Calculated properties

Ti2ZrBa3O9 (space group No. 38), at 12 GPa / PBEsol / cell volume per atom 12.4 Å³ per atom
Mg2CdZnTe4 (space group I-42m), -1% biaxial strain in the (001) plane / PBEsol / cell volume per atom 31.9 Å³ per atom
Ni9YLa2 (space group No. 166) / r²SCAN / cell volume per atom 14.7 Å³ per atom
Na3SbF6 (space group No. 146) / r²SCAN / cell volume per atom 13.8 Å³ per atom
Ga3InN3Sb (space group No. 156) / PET-OMAD-S (machine-learned potential) / cell volume per atom 16.0 Å³ per atom
Li3N (space group P6/mmm), -2% biaxial strain in the (0001) plane / LDA / cell volume per atom 10.4 Å³ per atom [observed: unstrained Li3N (P6/mmm): volume 11.36 Å³/atom (diffraction)]
BaCaCdSb2 (space group Cmc21) / r²SCAN / cell volume per atom 33.5 Å³ per atom
WCo3 (space group R-3m) / PBEsol / cell volume per atom 11.1 Å³ per atom [observed: WCo3 (P63/mmc): volume 11.69 Å³/atom (diffraction)]
CaLa2Se3 (space group P-3m1) / BLYP / cell volume per atom 29.6 Å³ per atom
AlCuMg2S4 (space group No. 121) / PBEsol / cell volume per atom 20.2 Å³ per atom
V4C2SnGe (space group No. 187) / r²SCAN / cell volume per atom 12.6 Å³ per atom
Au3FeTi4 (space group No. 123), +1.5% biaxial strain in the (110) plane / r²SCAN / cell volume per atom 15.9 Å³ per atom
WCaF6 (space group No. 225) / PBEsol / cell volume per atom 18.6 Å³ per atom
Ag2SiO3 (space group No. 19), +0.8% uniaxial strain along [010] / PBEsol / cell volume per atom 13.2 Å³ per atom [observed: unstrained Ag2SiO3 (P212121): volume 13.35 Å³/atom (diffraction)]
matlockite-type GdOCl, +1.5% uniaxial strain along [001] / PBEsol / cell volume per atom 17.0 Å³ per atom
Pd4In (space group Imma) / r²SCAN / cell volume per atom 16.0 Å³ per atom
Ga2ZnPtBa (space group No. 119) / PBEsol / cell volume per atom 21.3 Å³ per atom
Mg4HgSe2Te3 (space group No. 160), +0.8% uniaxial strain along [11-20] / r²SCAN / cell volume per atom 31.1 Å³ per atom
Bi4Pt3La3 (space group No. 220), -1% biaxial strain in the (001) plane / PET-OMAD-S (machine-learned potential) / cell volume per atom 25.6 Å³ per atom
ZnCaSiGeN4 (space group No. 82), +2% biaxial strain in the (001) plane / HSE06 / cell volume per atom 11.9 Å³ per atom
Sn3U (space group No. 123) / r²SCAN / cell volume per atom 25.4 Å³ per atom [observed: Sn3U (Pm-3m): volume 24.38 Å³/atom (diffraction)]
Zn4CoY (space group No. 216), at 10 GPa / optPBE-vdW / cell volume per atom 14.5 Å³ per atom
GaMnCu2 (space group No. 225) / r²SCAN / cell volume per atom 13.0 Å³ per atom
C (space group R-3m), +0.5% uniaxial strain along [0001] / GFN1-xTB (tight binding) / cell volume per atom 8.6 Å³ per atom [observed: unstrained C (Fd-3m): volume 5.67 Å³/atom (diffraction)]
AuCsBr2I (space group No. 139) / PBEsol / cell volume per atom 35.3 Å³ per atom
V2Ru4ZnSi (space group P4/nmm), +1.5% biaxial strain in the (100) plane / r²SCAN / cell volume per atom 13.3 Å³ per atom
Ni3Hf2Si4 (space group No. 164) / N12 / cell volume per atom 14.8 Å³ per atom
Ba7Sb3N2 (space group No. 139) / PET-OMat-S (machine-learned potential) / cell volume per atom 36.3 Å³ per atom
MoCuAl2 (space group P4/mmm), -2.4% biaxial strain in the (100) plane / r²SCAN / cell volume per atom 13.6 Å³ per atom
chalcopyrite SnZnP2 (space group No. 122), -1% biaxial strain in the (001) plane / PET-MAD-S 1.6 (machine-learned potential) / cell volume per atom 22.4 Å³ per atom
SnGe4Si7 (space group No. 8), -3% biaxial strain in the (010) plane / LDA / cell volume per atom 20.8 Å³ per atom
Zr2Ta3CN4 (space group No. 156) / WC / cell volume per atom 11.4 Å³ per atom